Computed values

formula, space group, system, theory, result, experiment
FeB-type HfSi, "Pnma, no. 62", -, DFT (PBEsol), lattice constant a 6.838 Å; lattice constant b 3.766 Å; lattice constant c 5.212 Å; density 10.22 g/cm³; mean distance to the nearest neighbour 2.573 Å; shortest distance between two atoms 2.455 Å, "a = 6.889, b = 3.772, c = 5.223 Å (diffraction, on the paper's own axes), density = 10.27 g/cm³ (FeB type)"
TiTaCo6, "P4/mmm, no. 123", -, DFT (LDA), lattice constant a 3.531 Å; lattice constant c 7.032 Å, -
ordered AlSe0.5S0.5, "P-6m2, no. 187", "P-on-S substitution, on 1 of 8 sublattice sites", PBE+D3(BJ), lattice constant a 3.664 Å; lattice constant c 15.65 Å; mean distance from the doped site to its 3 nearest neighbours 2.321 Å; change in volume per atom -0.702 %, -
WGeSi, -, "(100)-oriented slab, thickness ≈ 8 Å", DFT (PBEsol), lattice constant a 3.252 Å; lattice constant b 8.003 Å; mean distance to the nearest neighbour 2.578 Å; height between the outermost atoms 6.691 Å, -
NaInTe2, "I4/mcm, no. 140", -, DFT (PBEsol), lattice constant a 8.220 Å; lattice constant c 7.124 Å; density 5.422 g/cm³; mean distance to the nearest neighbour 2.988 Å; mean distance from Na to its 10 nearest neighbours 3.499 Å, "a = 8.33, c = 7.27 Å (diffraction)"
Ru3IrO8, "R-3, no. 148", "Cl-on-O substitution (next to 3 Ru), on 1 of 16 sublattice sites", DFT (PBE), lattice constant a 7.066 Å; lattice constant c 8.431 Å; mean distance from the doped site to its 3 nearest neighbours 2.185 Å; change in volume per atom 4.251 %, -
Ca2NCl, "P-3m1, no. 164", "C-on-N substitution, on 1 of 9 sublattice sites", DFT (PBE), lattice constant a 3.644 Å; lattice constant c 6.875 Å; mean distance from the doped site to its 6 nearest neighbours 2.517 Å; change in volume per atom 1.243 %, -
MgPb, "R-3m, no. 166", -, DFT (PBE), lattice constant a 3.563 Å; lattice constant c 14.70 Å; density 7.136 g/cm³; mean distance to the nearest neighbour 3.199 Å; shortest distance between two atoms 3.199 Å, -
MoSiC2, P63mc, -, DFT (PBE), lattice constant a 3.114 Å; lattice constant c 11.19 Å; density 5.234 g/cm³; mean distance to the nearest neighbour 1.940 Å; shortest distance between two atoms 1.886 Å, -
Sb2Te3, "R-3m, no. 166", "Sn-on-Sb substitution, (0001)-oriented, in-plane biaxial strain of -1%, 1 of 14 sites doped", PBE+D3(BJ), lattice constant a 4.229 Å; lattice constant c 30.42 Å; mean distance from the doped site to its 6 nearest neighbours 3.093 Å; change in volume per atom -0.441 %, -
HfZr2TiN4, "P2/m, no. 10", -, DFT (r2SCAN), lattice constant a 5.488 Å; lattice constant b 3.181 Å; lattice constant c 5.513 Å, -
Sn4Ge5Si5, "P1, no. 1", -, DFT (PBEsol), lattice constant a 4.131 Å; lattice constant b 5.830 Å; lattice constant c 14.78 Å, -
WSSe, "P3m1, no. 156", -, rev-vdW-DF2, lattice constant a 3.234 Å; lattice constant c 25.50 Å, -
ScInAl2N4, "P2/m, no. 10", -, DFT (PBE), lattice constant a 5.293 Å; lattice constant b 3.084 Å; lattice constant c 5.370 Å, -
TiSn3Se8, P-3m1, "Sb substituting for Sn (site 2 of 2), 1 in 9", PBE+D3(BJ), lattice constant a 3.761 Å; lattice constant c 23.86 Å; mean distance from the doped site to its 6 nearest neighbours 2.750 Å; change in volume per atom 0.440 %, -
Ca2ZnN2, I4/mmm, -, DFT (PBEsol), lattice constant a 3.550 Å; lattice constant c 12.46 Å; density 3.670 g/cm³; mean distance to the nearest neighbour 2.044 Å; mean distance from Ca to its 5 nearest neighbours 2.490 Å, "a = 3.583, c = 12.658 Å"